First-principles data

With SevenNet-l3i5 (machine-learned potential), we obtain for ordered In0.5Ga0.5AlO3 (Cm) ((100) biaxial strain, ε = -3%) an E$_{strain}$ of 17.14 meV atom⁻¹ and a half-trace of the in-plane stress tensor (compression negative) of -8.371 GPa.

Calculations on HfNbTi$_{2}$O$_{8}$ (hafnium niobium titanium oxide) (#8) (+0.8% biaxial strain in the (100) plane) with DFT (PBEsol) yield a volume of 13 Å³/atom.

With CHGNet 0.3.0 (machine-learned potential), we obtain for Mg$_{2}$CdHg$_{3}$O$_{6}$ (magnesium cadmium mercury oxide) (#146) (-1% biaxial strain in the (0001) plane) an E$_{strain}$ of 0.728 meV atom⁻¹ and a half-trace of the in-plane stress tensor (compression negative) of -0.673 GPa.

Calculations on Cd$_{2}$SeTe (#156) (-1.5% biaxial strain in the (0001) plane) with PET-OMat-S (machine-learned potential) (remark: without LO-TO splitting) yield a maximum zone-center phonon frequency (no LO-TO splitting) of 165 1/cm.

Calculations on NaNbS$_{2}$ (sodium niobium sulfide) (#194) (+3% biaxial strain in the (10-10) plane, other dimensions held) with DFT (PBE) (remark: without LO-TO splitting) yield a maximum zone-center phonon frequency (no LO-TO splitting) of 385 1/cm.

With PET-OMat-S (machine-learned potential), we obtain for B2 AgSc (#221) a shear modulus (VRH average) of 23.00 GPa, an E$_{Hill}$ of 62.74 GPa, a second-order elastic constant C$_{11}$ of 89.69 GPa, a second-order elastic constant C$_{12}$ of 70.57 GPa, a second-order elastic constant C$_{44}$ of 40.80 GPa and a polycrystalline Poisson's ratio ν (Hill average) of 0.364.

With PET-MAD-S 1.6+D3(BJ) (machine-learned potential), we obtain for BiSb3Se2Te4 (R3m) (+3% biaxial strain in the (0001) plane) an E$_{strain}$ of 10.98 meV atom⁻¹ and a half-trace of the in-plane stress tensor (compression negative) of 1.794 GPa.

With r2SCAN meta-GGA, we obtain for SiO2 (C2) a volume of 17 Å³/atom. As measured, SiO2 (P3121) has a volume of 12.62 Å³/atom (diffraction).

With DFT (PBE), we obtain for Ba2YNbO6 (Fm-3m) a static relative permittivity of 80. When it is measured, the static permittivity is 29 (ceramic, 300 K, at 4.9 GHz).

Calculations on Ni$_{2}$CuSn intermetallic (#123) (P4/mmm order with 33% unlike pairs) with DFT (PBE) yield a D(E) averaged from about 0.4 eV below to about 0.4 eV above E$_{F}$ of 0.565 states/eV per atom and a relative energy E$_{rel}$ (reference: Fm-3m ordering) of 106.6 meV atom⁻¹.

With LAK, we obtain for WIr (Pm-3m) a volume of 16 Å³/atom. When WIr (Pmma) is measured, the volume is 14.78 Å³/atom (diffraction).

Calculations on Sc$_{3}$AlN$_{4}$ (scandium aluminum nitride) (#6) (-3% biaxial strain in the (010) plane) with DFT (PBEsol) (remark: doubtful: it includes the strain energy of another functional's geometry) yield an E$_{strain}$ of 1.341 meV atom⁻¹.

Calculations on RbLaTiO$_{4}$ (rubidium lanthanum titanium oxide) (#107) (on the lattice of KLaTiO4) with r2SCAN+rVV10 yield a computed min. direct gap of 2.392 eV.

With DFT (PBE), we obtain for FeNi$_{2}$B$_{3}$ (iron nickel boride) (#12) (+0.75% shear strain between [100] and [010]) an average nearest-neighbour interatomic distance of 1.957 Å, a shortest Fe–neighbor distance in the first coordination shell of 2.114 Å and a longest Fe bond length in the first coordination shell of 2.151 Å.

With PET-OMat-S+D3(BJ) (machine-learned potential), we obtain for Bi3Te2S (P-3m1) a B$_{0}$ of 39 GPa.

With DFT (PBEsol), we obtain for HgBa$_{2}$CuO$_{4}$ (mercury barium copper oxide) (#123) (+0.5% uniaxial strain along [100]) a computed band gap of 0.0 eV.